Computed values

orthorhombic LaScO3, (001) face, t_film = 11.3 Å by PBEsol => calculated smallest valence-to-conduction band gap at the same k-point 3.632 eV [measured: bulk LaScO3 (Pnma): band gap = 6.0 eV (onset of optical conductivity)]
BN in F-43m, (110) surface, 8.9 Å film by PET-OMAD-S (machine-learned potential) => surface energy γ 3.05 J m-2